Computed values

r2SCAN run on beta-SrCN2 (R-3m) finished: net spin moment = 0.0 μ_B/atom
r²SCAN+rVV10 run on Cu2ICl (I-42d) finished: heat of formation = -0.4 eV/atom
r²SCAN+rVV10 run on trigonal S4 Sn1 Zr1 (P-3m1) finished: heat of formation = -1.2 eV/atom
r2SCAN run on orthorhombic Ba1 Ni2 Pr1(001) slab (Pmmn), ISPIN = 1 finished: vacuum work function = 2.0 eV
r²SCAN+rVV10 run on NbOCl2F (P-421m) finished: mean atomic volume = 22 Å3/atom
PBEsol run on cubic Al1 Mg3 (Fm-3m) finished: D_calc = 2.02 g/cc, total density of states (TDOS) at E_F = 0.39 per eV per atom
r2SCAN run on tetragonal As5 Si3 Ta4 (P-42m) finished: heat of formation = -0.5 eV/atom
r²SCAN+rVV10 run on CsBeBN2 (Fmmm), (001) surface, another cut (remark: may be polar) finished: surface energy per unit area = 1.2 J m-2
r²SCAN+rVV10 run on K2Be3Te4 (C222) finished: net spin moment = 0.0 μ_B/atom
r²SCAN+rVV10 run on trigonal Bi1 I1 Te1 (P3m1) finished: heat of formation = -0.4 eV/atom [experiment: formation enthalpy = -82.58 kJ/mol (298 K, EMF data of Aliev and Babanly 2008)]
PBE run on SrLa2Au3Si3 (P-6m2) finished: heat of formation = -0.8 eV/atom
PET-MAD, on a structure that it relaxed and DFT didn't run on rhombohedral C2 Mg4 Ti3(0001) slab (R-3m) finished: Cl adsorption energy from a machine-learned potential (structure relaxed with the same potential) = -2.36 eV, MLIP adsorption energy of OH (MLIP-relaxed structure) = -2.04 eV, chlorine adsorption energy minus OH adsorption energy, relaxed and evaluated with a machine-learning interatomic potential = -0.32 eV